Formula  Space group  System  Theory  Remark  Result  measured
Zn2TiGeO6  R3  -  RPA@r²SCAN  -  ΔE_f -2.2 eV/atom  -
RuTi₂Ta  #123  -  WC  -  theoretical energy band gap 0.0 eV  -
Sn₂SeS₃  #166  under biaxial strain of +1.2% in the (0001) plane  r2SCAN  -  cell parameter a 7.615 Å; lattice constant c 17.94 Å; theoretical density 4.564 g/cm³; average nearest-neighbor distance ⟨d_NN⟩ 2.608 Å; smallest first-neighbour distance of tin 2.584 Å; longest Sn bond length in the first coordination shell 2.714 Å  -
GaCuPdIr  #216  -  PBEsol  -  compression modulus 220 GPa  -
Al₂InNP₂  #119  sheared by +1.5% between the [100] and [001] axes  PBEsol  -  E_strained − E_unstrained 0.634 meV/atom; shear component of the stress tensor 0.765 GPa  -
Lu₂S₂Se  #71  -  r2SCAN  -  theoretical energy band gap 2.1 eV  -
PbInNaO₄  #82  -  SevenNet-l3i5+D3(BJ) (machine-learned potential)  -  ΔE_f -1.1 eV/atom  -
Au₂YGe₂  #139  under an applied pressure of 9 GPa  r2SCAN  without LO-TO splitting  highest phonon wavenumber at q = 0 (without LO–TO splitting) 329 cm^-1  -
PtBa₂O₄  #65  -  PBE0-1/3  -  theoretical lowest direct bandgap 3.799 eV  -
Na2ThSnS4  P2/m  -  HSE06  -  theoretical lowest direct bandgap 2.062 eV  -
In₃Co₂Nb₃  #189  -  r2SCAN  -  ΔE_f -0.1 eV/atom  -
CdZn₃Ba₈  #12  -  PET-MAD-S 1.6 (machine-learned potential)  -  compression modulus 15 GPa  -
SnInAg₁₀  #12  under biaxial strain of +1.5% in the (001) plane  r2SCAN  without LO-TO splitting  highest phonon wavenumber at q = 0 (without LO–TO splitting) 158 cm^-1  -
Ga₃Ni₂CoZr₃  #189  -  r2SCAN  -  ΔE_f -0.6 eV/atom  -
orthorhombic tridymite (SiO₂)  #20  under uniaxial strain of -3% in the [001] direction  non-SCC DFTB (tight binding)  -  average volume per atom 13 A^3/atom  unstrained SiO2 (C2221): volume 15.08 Å³/atom (diffraction)
AgGdO  #129  -  SOGGA  -  net magnetic moment μ 2.3 μ_B/atom  -
Y2Ru2Zn  Immm  +2.4% shear strain between [010] and [100]  r2SCAN  -  average nearest-neighbor distance ⟨d_NN⟩ 2.675 Å; smallest first-neighbour distance of zinc 2.620 Å; longest Zn bond length in the first coordination shell 2.652 Å  -
GaRe  #198  -  PET-OMat-S (machine-learned potential)  -  ΔE_f 0.2 eV/atom  -
Fe₃Ni₂  #71  -  r2SCAN  doubtful: it relaxed to a cell whose proportions differ from the given one's by over 8%  lowest zone-center optical phonon frequency (negative if imaginary) 126.5 cm^-1  -
Zn₂Cd₂S₃Se  #35  -  WC  -  theoretical energy band gap 1.0 eV  -
Zn₂BeMgSe₄  #156  -  HISS+SOC  -  theoretical energy band gap 3.3 eV  -
Al₄TaHf  #216  -  HSE06  -  ΔE_f -0.4 eV/atom  -
Bi2Sc2AlN5  R3m  -  r²SCAN+rVV10  -  mean density of states in a window of roughly ±0.2 eV centred on E_F 0.139 states/eV per atom  -
ZnRb₄As₂  #166  -  HSE06  -  theoretical lowest direct bandgap 1.354 eV  -
TiNbSiC  P63mc  -  PET-MAD-S 1.6 (machine-learned potential)  -  compression modulus 176 GPa  -
Cd₅ZnMgO₇  #8  -  PBEsol  -  compression modulus 111 GPa  -
Re₂NbZr  #123  sheared by +1.12% between the [100] and [001] axes  HSEsol  without LO-TO splitting  highest phonon wavenumber at q = 0 (without LO–TO splitting) 299 cm^-1  -
Ti₂NbC₂N  #156  -  PBEsol  -  average volume per atom 10 A^3/atom  -
SnSi₄C  #44  under an applied pressure of 4 GPa  HSE06  -  average volume per atom 18 A^3/atom  -
YScSn2  Amm2  -  SevenNet-0 (machine-learned potential)  without LO-TO splitting  highest phonon wavenumber at q = 0 (without LO–TO splitting) 156 cm^-1  -
antiperovskite InLa₃C  -  -  PBEsol  -  average volume per atom 28 A^3/atom  -
PtNi₃N  #221  -  optB88-vdW  -  ΔE_f -0.1 eV/atom  -